DFT results

| crystal | space group | case | experimental value | functional | result |
|---|---|---|---|---|---|
| CuNi3Al4 | Im-3m | - | - | PBEsol | density of states within about 0.4 eV of the Fermi level 0.336 states/eV per atom |
| rock-salt HfN | Fm-3m | (001)-oriented surface, 11.3-Å-thick slab | - | r²SCAN | surface energy 1.66 J/m² |
| LaZn3PbSi | P63/mmc | - | - | r²SCAN | formation energy -0.03 eV per atom |
| rock-salt SnTe | Fm-3m | - | volume = 31.55 Å³/atom (diffraction) | PBE | volume 32.9 Å³ per atom |